| Crystal | Space group | Case | Functional | Calculated band gap [eV] | measured |
|---|---|---|---|---|---|
| VMgI$_{4}$ | R$\bar{3}$m, No. 166 | +3.6% uniaxial strain along [11-20] | LDA | 0.8 | - |
| SnPdAg$_{2}$ | P4/mmm, No. 123 | - | PBEsol+DMFT | 0.0 | - |
| GeNb3C3Sn | Pmm2 | +1.5% biaxial strain in the (001) plane, other dimensions held | r²SCAN+SOC | 0.0 | - |
| RbFrSeS$_{3}$ | Cm, No. 8 | - | HSE12s | 0.0 | - |
| NbTaAsP | Pmm2, No. 25 | -1% biaxial strain in the (001) plane | HSE12s | 0.0 | - |
| NiRh | P4/mmm, No. 123 | - | LDA | 0.0 | - |
| α-Li$_{2}$O | - | +0.8% uniaxial strain along [110] | HSE06 | 6.6 | unstrained Li2O (Fm-3m): band gap 8.0 eV |
| ThK$_{2}$I$_{2}$Br$_{4}$ | C2/m, No. 12 | - | r²SCAN+D3(BJ) | 4.0 | - |
| TaGeSi | Cmmm | - | rev-vdW-DF2 | 0.0 | TaGeSi (phase not stated): band gap 0 eV (metallic, no gap) |
| AgPdMg$_{4}$ | P4/mmm, No. 123 | - | r2SCAN | 0.0 | - |
| CaPdO3 | P63mc | - | MS1 | 2.2 | - |
| Hf$_{3}$C$_{2}$F | P$\bar{3}$m1, No. 164 | - | HSE12s+SOC | 0.0 | - |